First-principles data

Crystal	Space group	Case	observed	Method	Result
hexagonal tantalum diboride	-	-	formation enthalpy = -50 kcal/mol (298 K)	PBEsol	E_f -0.7 eV/atom
ZrTaC₂	P4/mmm	-	-	PET-OMAD-S (machine-learned potential)	elastic tensor component C44 125.8 GPa; Poisson's ratio (Voigt–Reuss–Hill average) 0.244; longitudinal wave velocity of the polycrystalline aggregate 6.737 km s⁻¹; polycrystalline transverse sound velocity 3.921 km s⁻¹; Debye characteristic temperature from elastic data 570.4 K
AgIn₃	P-3m1	-	-	PBEsol	resistivity–mean free path product in the basal plane 8.218 10⁻¹⁶ Ω m²; c-axis resistivity–mean free path product 8.728 10⁻¹⁶ Ω m²
BeZnSeTe	P3m1	-	-	LDA	directionally averaged hole effective mass (harmonic mean) 0.322 m_0
fcc platinum	-	-2.4% strain along the [110] axis, no transverse cell relaxation	unstrained Pt (Fm-3m): resistivity = 10.5 μΩ cm (bulk value)	r2SCAN	ρ(300 K) 9 μΩ cm
face-centered cubic lanthanum metal	-	-	volume = 37.30 Å³/atom (diffraction)	PET-OMAD-S (machine-learned potential)	average volume per atom 34 Å3/atom
HfNbN	P3m1	-	-	r2SCAN	average volume per atom 14 Å3/atom
Ti₂CuGa	I4/mmm	using the Ti₂CuAl cell parameters	-	PBE	magnetization M 0.2 μB/atom
2H-stannic sulfide	P-3m1	under biaxial strain of +1.6% in the (0001) plane	unstrained SnS2 (hexagonal, P-3m1): band gap = 2.22 eV (300 K)	HSE06@PBE	calculated E_gap 1.9 eV
WMo	P2₁/m	using the TiMo cell parameters	-	PBEsol	ρ(300 K) 6 μΩ cm
rock-salt HfC	Fm-3m	-0.5% biaxial strain in the (110) plane	-	r2SCAN	electronic DOS in a window of about ±0.2 eV centered on the Fermi energy 0.123 states/eV per atom; unscreened plasma energy averaged over polarisation directions 3.660 eV; direction-averaged ρλ 28.17 10⁻¹⁶ Ω m²; strain energy 1.109 meV per atom; average in-plane stress (tensile positive) -2.884 GPa
D022 tantalum trialuminide	-	-	volume = 15.75 Å³/atom (293 K, diffraction)	PBEsol	average volume per atom 16 Å3/atom
KMgH3	Pm-3m	-0.75% uniaxial strain along [111]	unstrained KMgH3 (Pm-3m): volume = 13.04 Å³/atom (diffraction)	PBE+D3(BJ)	average volume per atom 12 Å3/atom
hcp elemental ruthenium	-	3 GPa	Ru (P63/mmc) at ambient pressure: volume = 13.57 Å³/atom (diffraction)	PBEsol	average volume per atom 13 Å3/atom
HfZr₃N₄	P4/mmm	-	-	PET-OMat-S (machine-learned potential)	elastic tensor component C44 100.0 GPa; Poisson's ratio (Voigt–Reuss–Hill average) 0.271; longitudinal wave velocity of the polycrystalline aggregate 6.863 km s⁻¹; polycrystalline transverse sound velocity 3.849 km s⁻¹; Debye characteristic temperature from elastic data 556.8 K
hexagonal lanthanum oxysulphide	P-3m1	under biaxial strain of +1.5% in the (0001) plane	-	PW91	calculated E_gap 3.1 eV
antifluorite Na2Se	Fm-3m	+1.5% uniaxial strain along [001]	-	HSE06+D3(BJ)	calculated minimum direct energy gap 2.994 eV
Sr3La	Pm-3m	-	-	LDA	average volume per atom 44 Å3/atom
MoAg2	Immm	-	-	EAM (force field)	bulk modulus B_0 119 GPa
WMo₃	P4/mmm	-	-	PBEsol	electronic DOS in a window of about ±0.2 eV centered on the Fermi energy 0.545 states/eV per atom; mean magnitude of the group velocity on the Fermi surface 4.829 10⁵ m/s; unscreened plasma energy averaged over polarisation directions 7.935 eV; ħω_p,ab 8.004 eV; ω_p ∥ c 7.795 eV; direction-averaged ρλ 6.712 10⁻¹⁶ Ω m²
RhAgCu₂	P3m1	-	-	PBE	E_f 0.1 eV/atom
W₂CoB₂	Immm	-	-	PBEsol	electronic DOS in a window of about ±0.2 eV centered on the Fermi energy 0.472 states/eV per atom; unscreened plasma energy averaged over polarisation directions 4.369 eV; direction-averaged ρλ 10.56 10⁻¹⁶ Ω m²
CsK₃Cl₄	Pm-3m	-	-	PBEsol	bulk modulus B_0 17 GPa
NaInF2	R-3m	-	-	PBEsol	E_f -2.1 eV/atom